Task: estimate the HSEsol result for GaHgSbTe (space group I2_12_12_1).
Answer: energy of formation -0.2 eV/atom

Task: estimate the r²SCAN result for Ba4GaO (space group Cmcm).
Answer: energy of formation -1.0 eV/atom

Task: estimate the r²SCAN result for InRhSc2 (space group P4/mmm).
Answer: energy of formation -0.8 eV/atom

Q: What does r²SCAN give for NdCoGa5 (space group P4/mmm)?
A: The energy of formation is -0.4 eV/atom.

Q: What does r²SCAN give for Ba4Bi3O10 (space group I4/mmm)?
A: The energy of formation is -2.1 eV/atom.

Task: estimate the r²SCAN result for MgMnSe2 (space group P-4m2).
Answer: energy of formation -1.2 eV/atom

Task: estimate the r²SCAN result for B2Ru2Th (space group Fddd).
Answer: energy of formation -0.6 eV/atom

Task: estimate the r²SCAN result for inverse Heusler CoFe2Ge.
Answer: energy of formation -0.1 eV/atom

Q: What does vdW-DF-cx give for S3SeW2 (space group P3m1)?
A: The energy of formation is -0.8 eV/atom.

Q: What does r²SCAN give for Mn3Os13 (space group Amm2)?
A: The energy of formation is 0.1 eV/atom.

Task: estimate the r2SCAN+rVV10 result for CdGaSSb (space group R3m).
Answer: energy of formation -0.5 eV/atom

Task: estimate the r²SCAN result for As2MgNi4 (space group P4_2/mnm).
Answer: energy of formation -0.3 eV/atom

Task: estimate the r²SCAN result for Ta4GaC2 (space group Cmcm).
Answer: energy of formation -0.6 eV/atom

Task: estimate the r2SCANh result for HgPt3O6 (space group Cmmm).
Answer: energy of formation -0.6 eV/atom

Task: estimate the r2SCAN+rVV10 result for rock-salt SSc (space group Fm-3m).
Answer: energy of formation -2.1 eV/atom
In the lab, it shows a formation enthalpy of -413 kJ/mol (powder, 298 K, mass-loss Knudsen effusion).

Task: estimate the HSE result for CuSSb (space group Pnma).
Answer: energy of formation -0.2 eV/atom

Task: estimate the r²SCAN result for CGe3Y5 (space group P6_3/mcm).
Answer: energy of formation -0.9 eV/atom

Q: What does HSE give for Ra2Sn (space group Pnma)?
A: The energy of formation is -0.5 eV/atom.

Task: estimate the r2SCAN+rVV10 result for LiCd2InTe4 (space group I-42m).
Answer: energy of formation -0.6 eV/atom

Task: estimate the r²SCAN result for MgSe8Zn7 (space group C2).
Answer: energy of formation -0.9 eV/atom

Q: What does r2SCAN+rVV10 give for Ag2O3Ti (space group C2/c)?
A: The energy of formation is -1.8 eV/atom.

Task: estimate the r2SCAN+rVV10 result for SeTe3 (space group C2/m).
Answer: energy of formation 0.1 eV/atom

Task: estimate the r2SCAN+rVV10 result for RaS (space group Fm-3m).
Answer: energy of formation -2.3 eV/atom

Task: estimate the r²SCAN result for Ni2O5Zn (space group C2/m).
Answer: energy of formation -1.0 eV/atom